Computed values

With SOGGA11, we obtain for SNF (P4̄2₁c, no. 114) (under 3 GPa pressure) a strong-absorption onset (α = 10 μm⁻¹) of 4.394 eV, a R(589 nm) of 11.74 %, a refractive index n (λ = 589 nm) of 2.042, an absorption index k at 589 nm of 0.000, a refractive index n (λ = 193 nm) of 1.737 and an absorption index k at 193 nm of 1.153.
With MACE-MPA-0 (machine-learned potential), we obtain for As₂Te₃ (R3̄c, no. 167) a volume per atom of 30.3 Å3/atom. In experiments on As2Te3 (C2/m), the volume is 28.25 Å³/atom (diffraction).
Calculations on PSeCl (P2₁/m, no. 11) with r2SCAN+D3(BJ) (remark: doubtful: it relaxed to a cell whose proportions differ from the given one's by over 8%) yield a min. optical phonon freq. at Γ (imag. as negative) of -148.5 cm^-1, a strong-absorption onset (α = 10 μm⁻¹) of 2.181 eV, a R(589 nm) of 34.23 %, a refractive index n (λ = 589 nm) of 3.778, an absorption index k at 589 nm of 0.382 and a refractive index n (λ = 193 nm) of 1.460.
Calculations on rhombohedral AlBiO₃ with r2SCAN meta-GGA yield a bulk modulus of 140 GPa.
With BLYP, we obtain for TaSr₅Sb₃O₁₅ (P3m1, no. 156) a harmonic average of the effective mass of holes over crystal directions of 1.571 m_0.
With DFT-LDA, we obtain for CdSrRb₂Sb₂ (P4̄m2, no. 115) a computed direct gap Eg,dir of 0.445 eV.
With PET-MAD-S 1.6 (machine-learned potential), we obtain for Al₂Ga₃As₅ (I4̄m2, no. 119) (+3% axial strain in the [100] direction) a volume per atom of 23.2 Å3/atom.
With PET-OMAD-S (machine-learned potential), we obtain for SnCdSSe (P2/m) (-0.8% biaxial strain in the (001) plane) a volume per atom of 22.8 Å3/atom.
With r2SCAN+rVV10, we obtain for Si₉C₇ (R3m, no. 160) (under 1 GPa pressure) a cell length a of 2.816 Å, a unit-cell parameter c of 79.12 Å, a calculated density of 3.088 g/cm3, a mean distance to the closest neighbouring atom of 1.877 Å, a minimum first-shell coordination distance d_min of Si of 1.769 Å and a maximum first-shell Si–neighbour separation r_max of 3.009 Å.
Calculations on ReCuO₄ (I4₁cd, no. 110) with r2SCAN+D3(BJ) yield a volume per atom of 14.6 Å3/atom.
Calculations on Pd₆SbTe₂ (I4mm, no. 107) (under 2.5 GPa pressure) with r2SCAN meta-GGA yield a volume per atom of 18.7 Å3/atom.
Calculations on SrCaPd2CuGe3 (P1) (+1% uniaxial strain along [001]) with HSE06 hybrid DFT yield a volume per atom of 20.5 Å3/atom.